* LiLa₄CuO₈ (space group Cmmm, No. 65): DFT-PBE V/N 13 Å³/atom; vs expt.: volume 12.96 Å³/atom (diffraction)
* Ir₂CoGe (space group I4/mmm, No. 139): DFT-r2SCAN V/N 13 Å³/atom
* NaSnVO₄ (space group Imma, No. 74): DFT-r2SCAN V/N 12 Å³/atom
* CsTh₂Se₆ (space group Immm, No. 71): DFT-r2SCAN V/N 31 Å³/atom
* EuPdSb (space group Pnma, No. 62): DFT-r2SCAN V/N 24 Å³/atom
* Li₄Ba₃As₄ (space group Immm, No. 71): DFT-PBE V/N 24 Å³/atom
* Fe₇Ti₉O₂₄ (space group P1, No. 1): r²SCAN+U+rVV10 V/N 11 Å³/atom
* TlGa₃ (space group Pmmn, No. 59): DFT-r2SCAN V/N 22 Å³/atom
* RbLiCl₂ (space group Cmcm, No. 63): DFT-PBE V/N 28 Å³/atom
* LiBeH2 (space group P4/mmm): DFT-r2SCAN V/N 7 Å³/atom
* Rb2PtSe2 (space group Cmc21): r²SCAN+rVV10 V/N 30 Å³/atom
* AuVS₂ (space group P6₃/mmc, No. 194), NM calculation: DFT-r2SCAN V/N 17 Å³/atom; vs expt.: AuVS2 (P63/mmc): volume 16.49 Å³/atom (diffraction)
* Mg(OH)₂·H₂O (space group P2₁, No. 4): r²SCAN+D3 V/N 8 Å³/atom
* NaAuS (space group P42/ncm): r²SCAN+rVV10 V/N 23 Å³/atom
* Be₂(PO₄)F (space group Cc, No. 9): DFT-r2SCAN V/N 10 Å³/atom
* ThTaO₃(BO₃) (space group Cmcm, No. 63): DFT-r2SCAN V/N 13 Å³/atom
* NaV₂F₆ (space group Pmn2₁, No. 31): DFT-r2SCAN V/N 13 Å³/atom
* VCr₃ (space group Fm3̄m, No. 225): DFT-r2SCAN V/N 13 Å³/atom
* Gd₂Ru₃Os₂Ga₉ (space group I4/mmm, No. 139): DFT-r2SCAN V/N 16 Å³/atom
* Ti₂SnSb₃ (space group Cmcm, No. 63): DFT-r2SCAN V/N 22 Å³/atom
* FeCo₂B (space group I4̄, No. 82): DFT-PBE V/N 9 Å³/atom
* ThGeF₈ (space group Cm, No. 8): r²SCAN+rVV10 V/N 15 Å³/atom
* PtBe2 (space group Fddd): DFT-r2SCAN V/N 10 Å³/atom
* RbHgCl₃ (space group Pm3̄m, No. 221): r²SCAN+rVV10 V/N 29 Å³/atom
* PtBS (space group P2₁/c, No. 14): DFT-r2SCAN V/N 14 Å³/atom
* NaMoReO₆ (space group F4̄3m, No. 216): DFT-PBE V/N 13 Å³/atom
* lead selenite (space group P2₁/c, No. 14): DFT-PBE V/N 18 Å³/atom; vs expt.: PbSeO3 (P21/m): volume 15.93 Å³/atom (diffraction)
* lithium zinc nitride (space group Pnma, No. 62): DFT-HSE06 V/N 10 Å³/atom; vs expt.: LiZnN (F-43m): volume 9.67 Å³/atom (diffraction)
* Ba₂CuPdO₄ (space group Pmma, No. 51): r²SCAN+rVV10 V/N 17 Å³/atom
* Cs₂NaTlH₆ (space group Fm3̄m, No. 225): PBE0 V/N 18 Å³/atom
* bismuth telluroiodide (space group R3m, No. 160): r²SCAN+rVV10 V/N 39 Å³/atom
* KZrTe₂ (space group R3m, No. 160): r²SCAN+rVV10 V/N 31 Å³/atom